Computed values

Calculations on YB3O6 (P1) with r2SCAN+rVV10 yield a mean atomic volume of 11.0 Å^3/atom.

Calculations on tetragonal Mn4 Pt1 Rh3 (P4/mmm) with DFT-r2SCAN yield a mean atomic volume of 14.1 Å^3/atom.

With DFT-r2SCAN, we obtain for orthorhombic Fe1 Pd1 Si1 (Pnma) (no spin) a mean atomic volume of 12.4 Å^3/atom.

With r2SCAN+rVV10, we obtain for tetragonal Co5 P2 Si1 (P4/nmm) a mean atomic volume of 10.8 Å^3/atom.

With DFT-r2SCAN, we obtain for orthorhombic aluminum orthophosphate (AlPO4) (Fmmm) a mean atomic volume of 18.3 Å^3/atom. In experiments on AlPO4 (P3121), the volume is 12.89 Å³/atom (diffraction).

Calculations on YZn2MoO6 (P1) with DFT-r2SCAN yield a mean atomic volume of 11.7 Å^3/atom.

With r2SCAN+rVV10, we obtain for tetragonal B2 P4 Si1 (I-4) a mean atomic volume of 15.2 Å^3/atom.

With DFT-r2SCAN, we obtain for ScZrFe4 (F-43m) a mean atomic volume of 14.7 Å^3/atom.